First-principles data

When Bi2CaO4 [C2/m, monoclinic] is calculated with r²SCAN, the threshold energy for strong absorption (10 per micrometer) is 3.752 eV, the spectral reflectance at 589 nm is 16.25 %, the real part of the complex refractive index at 589 nm is 2.351, the k (589 nm) is 0.000, the real part of the complex refractive index at 193 nm is 2.292 and the k (193 nm) is 1.325.
We ran PBEsol+DMFT on a two-dimensional crystal of CoSe and found that its maximum long-time d-shell magnetic moment in the paramagnetic phase is 0.322 μ_B, its largest instantaneous d-shell magnetic moment is 1.525 μ_B and its m*/m_band is 1.604.
When In2BrCl [Pmmm] (3 + 3 superlattice) is calculated with LDA (remark: doubtful), the direction-averaged hole mass m_h (harmonic mean) is 0.238 m_e.
We ran r²SCAN on Sc4SbAsS2 [R-3m] (1 + 1 superlattice) and found that its volume is 20.2 Å3/atom.
When Ir2Ru4Zr3Hf3 [P4/mmm, tetragonal] (1 + 1 superlattice) is calculated with PBEsol, the volume is 16.9 Å3/atom.
We ran PBEsol on GdAl2 [Fd-3m] and found that its volume is 20.0 Å3/atom.
When Ru3Nb [P6_3/mmc, hexagonal] is calculated with PBEsol, the E_form is -0.12 eV per atom.
When Ga2InP2Sb [Imm2, orthorhombic] is calculated with PET-MAD-S 1.6 (machine-learned potential), the speed of sound (shear waves, polycrystal) is 2.627 km s⁻¹ and the Debye characteristic temperature from elastic data is 299.8 K.
We ran revTPSS on Cr2V2NbTa [Imm2, orthorhombic] (1 + 1 superlattice) and found that its near-Fermi-level density of states (DOS, window half-width ≈ 0.4 eV) is 0.606 states/eV per atom.
We ran LDA on a two-dimensional crystal of PbAt2 (two layers, turned 180°, At over At) and found that its theoretical band gap E_g is 1.69 eV.
When zircon VGdO4 is calculated with PBEsol, the unit-cell parameter a is 7.187 Å, the cell length c is 6.293 Å, the density is 5.562 g/cc, the average nearest-neighbor distance is 1.811 Å and the average distance d_avg from V to the 4 nearest atoms is 1.708 Å. In experiments on it, a = 7.199, c = 6.335 Å (powder) and the density is 5.47 g/cm³ (single crystal).
We ran r²SCAN on Ni2Pt2CoFe [P-6m2, hexagonal] (2 + 2 superlattice) and found that its near-Fermi-level density of states (DOS, window half-width ≈ 0.4 eV) is 0.768 states/eV per atom, its spin polarisation of the electronic states near the Fermi level is -61.81 % and its largest local magnetic moment (spin contribution) is 3.293 μ_B.
When Co2AlGaGe2 [P21/c] (2 + 2 superlattice) is calculated with r²SCAN, the average distance d_avg from Ga to the 10 nearest atoms is 2.655 Å and the average distance d_avg from Al to the 10 nearest atoms is 2.637 Å.
We ran SevenNet-0 (machine-learned potential) on ZnHg5Se2Te4 [P3m1, trigonal] and found that its E_form is -0.25 eV per atom.
We ran r²SCAN on Ni2ZrGe2 [I4/mmm, tetragonal] and found that its volume is 14.6 Å3/atom.
We ran PBEsol on SnAuAg2 [P3m1, trigonal] and found that its E_form is 0.06 eV per atom.